## Cu3VO6 (Cmc2_1, #36)
DFT (r2SCAN) results
B0: 60 GPa

## Fe4Ir5Ga (P4/mmm)
DFT (r2SCAN) results
B0: 256 GPa

## C10H8Br2CdI2N2 (P2_1/c, #14)
r2SCAN+rVV10 results
B0: 12 GPa

## Mn2Pd4GaSn (R-3m, #166)
DFT (r2SCAN) results
B0: 144 GPa

## Cu2MgTiS4 (I-42m, #121)
DFT (r2SCAN) results
B0: 78 GPa

## hafnium pentatelluride (Cm, #8)
r2SCAN+rVV10 results
B0: 23 GPa

## Ba3Sr2In4 (P-3m1, #164)
DFT (r2SCAN) results
B0: 21 GPa

## MnB4 (Pnnm)
DFT (r2SCAN) results
B0: 280 GPa
lab value: MnB4 (monoclinic, Peierls-distorted, P21/c): bulk modulus 254 GPa (synchrotron powder X-ray diffraction in diamond anvil cell)

## Gd2(C2O4)(HPO3)2·4H2O (P-1, #2)
DFT (r2SCAN) results
B0: 45 GPa

## Rb2PdI2Br4 (I4/mmm, #139)
r2SCAN+rVV10 results
B0: 19 GPa

## BaPbGeO4 (P2_12_12_1, #19)
DFT (r2SCAN) results
B0: 53 GPa

## RhGaSb (F-43m, #216)
DFT (r2SCAN) results
B0: 124 GPa

## BaMnSe2 (P2_1/c, #14)
r2SCAN+rVV10 results
B0: 36 GPa

## Sc2PtAg (Fm-3m, #225)
DFT (r2SCAN) results
B0: 121 GPa

## Sr4Ga3Sn (Pmm2, #25)
DFT (r2SCAN) results
B0: 34 GPa

## Ta2Nb3O12 (Pbcn, #60)
DFT (r2SCAN) results
B0: 70 GPa